Calculated properties

r2SCAN+U predicts that CdV4O10 (space group P-1) (remark: the magnetic order is undecided) has a largest atomic moment of 0.67 μB, a magnetisation of 0.13 T and a lead of parallel spins over the best other order of 0.0 meV per magnetic atom. r2SCAN meta-GGA gives LaFe2Ge2 (space group I4/mmm) a largest atomic moment of 2.86 μB, a magnetisation of 0.69 T, a size of the spin polarisation at Fermi level of 42 % and a lead of parallel spins over the best other order of 12 meV per magnetic atom. r2SCAN meta-GGA gives CrV15Si8O56 (space group P1) (remark: the magnetic order is undecided) a largest atomic moment of 0.71 μB, a magnetisation of 0.01 T and a lead of parallel spins over the best other order of 0.0 meV per magnetic atom. r2SCAN meta-GGA predicts that Gd2AlGe6 (space group C2/m) has a largest atomic moment of 7.10 μB, a magnetisation of 0.00 T, a size of the spin polarisation at Fermi level of 0.00 % and a lead of parallel spins over the best other order of -18 meV per magnetic atom. HSEsol predicts that Ba15AgSn8Te24 (space group P1) (remark: the magnetic order is undecided) has a largest atomic moment of 0.14 μB and a magnetisation of 0.01 T. r2SCAN meta-GGA predicts that Mn3CoSi4 (space group R3) has a largest atomic moment of 2.10 μB, a magnetisation of 0.79 T, a size of the spin polarisation at Fermi level of 58 % and a lead of parallel spins over the best other order of 34 meV per magnetic atom. r2SCAN meta-GGA gives BiIrO4 (space group P21/c) (remark: the magnetic order is undecided) a largest atomic moment of 0.41 μB, a magnetisation of 0.00 T, a size of the spin polarisation at Fermi level of 0.00 % and a lead of parallel spins over the best other order of -4 meV per magnetic atom. r2SCAN meta-GGA predicts that uranium rhodium germanide (URhGe) (space group Pnma) has a largest atomic moment of 2.09 μB, a magnetisation of 0.00 T, a size of the spin polarisation at Fermi level of 0.00 % and a lead of parallel spins over the best other order of -39 meV per magnetic atom. In experiments on it, the ordered moment is 0.5 μB (for U) and the saturation moment per atom is 0.13 μB. r2SCAN meta-GGA predicts that CeTc4P2 (space group P42/mnm) (remark: the magnetic order is undecided) has a largest atomic moment of 0.49 μB, a magnetisation of 0.00 T, a size of the spin polarisation at Fermi level of 0.00 % and a lead of parallel spins over the best other order of -3 meV per magnetic atom. HSE06 hybrid DFT gives SrLaFeO4 (space group I4mm) a largest atomic moment of 3.91 μB, a magnetisation of 0.00 T and a lead of parallel spins over the best other order of -205 meV per magnetic atom. Measurements on SrLaFeO4 (K2NiF4 type, I4/mmm) find an ordered moment of 4.96 μB (single crystal, for Fe). r2SCAN meta-GGA predicts that FeV2Se4 (space group C2/m) has a largest atomic moment of 3.49 μB, a magnetisation of 0.00 T, a size of the spin polarisation at Fermi level of 0.00 % and a lead of parallel spins over the best other order of -13 meV per magnetic atom. r2SCAN meta-GGA gives Sc16MnCu32Ga15 (space group Im-3m) a largest atomic moment of 4.00 μB, a magnetisation of 0.00 T, a size of the spin polarisation at Fermi level of 0.00 % and a lead of parallel spins over the best other order of -4 meV per magnetic atom. PBE0 predicts that Ba7Eu(O2)8 (space group Cm) (remark: the magnetic order is undecided) has a largest atomic moment of 6.80 μB, a magnetisation of 0.21 T and a lead of parallel spins over the best other order of 0.0 meV per magnetic atom. r2SCAN meta-GGA gives Sc6FeAs2 (space group P-62m) a largest atomic moment of 2.27 μB, a magnetisation of 0.04 T, a size of the spin polarisation at Fermi level of 38 % and a lead of parallel spins over the best other order of 9 meV per magnetic atom. r2SCAN meta-GGA predicts that orthorhombic cobalt ditelluride has a largest atomic moment of 1.17 μB, a magnetisation of 0.17 T, a size of the spin polarisation at Fermi level of 100 % and a lead of parallel spins over the best other order of 86 meV per magnetic atom. r2SCAN meta-GGA predicts that monoclinic LiMnO2 (space group C2/m) has a largest atomic moment of 3.19 μB, a magnetisation of 0.00 T and a lead of parallel spins over the best other order of -86 meV per magnetic atom. Experiment gives LiMnO2 (Pmmn) an ordered moment of 3.69 μB (for Mn, at 11 K, by neutron diffraction, on a powder). DFT (PBEsol) predicts that Fe3Co4Si (space group I4/mmm) has a largest atomic moment of 2.70 μB, a magnetisation of 1.85 T, a size of the spin polarisation at Fermi level of 45 % and a lead of parallel spins over the best other order of 89 meV per magnetic atom. r2SCAN meta-GGA gives FeCo2 (space group P-3m1) a largest atomic moment of 2.91 μB, a magnetisation of 2.27 T, a size of the spin polarisation at Fermi level of 60 % and a lead of parallel spins over the best other order of 254 meV per magnetic atom. r2SCAN meta-GGA gives CaLaFeTiO6 (space group Pc) a largest atomic moment of 3.89 μB, a magnetisation of 0.00 T and a lead of parallel spins over the best other order of -24 meV per magnetic atom. r2SCAN meta-GGA gives Ga7OsTa8F48 (space group P1) (remark: the magnetic order is undecided) a largest atomic moment of 1.86 μB, a magnetisation of 0.03 T and a lead of parallel spins over the best other order of 0.0 meV per magnetic atom. r2SCAN meta-GGA predicts that Y3Ni4Ga4 (space group Immm) (remark: the magnetic order is undecided) has a largest atomic moment of 0.24 μB, a magnetisation of 0.03 T, a size of the spin polarisation at Fermi level of 5 % and a lead of parallel spins over the best other order of 0.0 meV per magnetic atom. HSEsol predicts that Li17RhTa18O36 (space group P-3m1) (remark: the magnetic order is undecided) has a largest atomic moment of 1.49 μB and a magnetisation of 0.03 T. r2SCAN meta-GGA gives RbBa7Ru16O48 (space group P-31m) a largest atomic moment of 1.35 μB, a magnetisation of 0.00 T and a size of the spin polarisation at Fermi level of 0.00 %. r2SCAN meta-GGA gives PdSbO4 (space group P21/c) a largest atomic moment of 0.60 μB, a magnetisation of 0.00 T and a lead of parallel spins over the best other order of -5 meV per magnetic atom. r2SCAN meta-GGA gives MnGe53 (space group F-43m) a largest atomic moment of 3.64 μB, a magnetisation of 0.03 T, a size of the spin polarisation at Fermi level of 36 % and a lead of parallel spins over the best other order of 63 meV per magnetic atom. r2SCAN meta-GGA predicts that Ca2NiCoN2 (space group P42/mnm) has a largest atomic moment of 1.20 μB, a magnetisation of 0.13 T, a size of the spin polarisation at Fermi level of 99 % and a lead of parallel spins over the best other order of 18 meV per magnetic atom. r2SCAN meta-GGA predicts that Y11Mg9Cu4 (space group Cmmm) (remark: the magnetic order is undecided) has a largest atomic moment of 0.16 μB, a magnetisation of 0.00 T, a size of the spin polarisation at Fermi level of 0.00 % and a lead of parallel spins over the best other order of 0.0 meV per magnetic atom. r2SCAN meta-GGA gives Ag2FeSnSe4 (space group I-4) a largest atomic moment of 3.32 μB, a magnetisation of 0.00 T and a lead of parallel spins over the best other order of -16 meV per magnetic atom. r2SCAN+U gives HfVO4 (space group C2/m) (remark: the magnetic order is undecided) a largest atomic moment of 0.74 μB, a magnetisation of 0.15 T and a lead of parallel spins over the best other order of 0.0 meV per magnetic atom. r2SCAN meta-GGA gives Fe5B3 (space group I4/mcm) a largest atomic moment of 2.42 μB, a magnetisation of 1.88 T, a size of the spin polarisation at Fermi level of 21 % and a lead of parallel spins over the best other order of 102.8 meV per magnetic atom. r2SCAN meta-GGA predicts that Mn2Fe21B6 (space group Fm-3m) (remark: the magnetic order is undecided) has a largest atomic moment of 3.81 μB, a magnetisation of 1.61 T, a size of the spin polarisation at Fermi level of 29 % and a lead of parallel spins over the best other order of -11 meV per magnetic atom. r2SCAN meta-GGA predicts that FeGaGe (space group Fddd) has a largest atomic moment of 2.09 μB, a magnetisation of 0.52 T, a size of the spin polarisation at Fermi level of 19 % and a lead of parallel spins over the best other order of 15 meV per magnetic atom.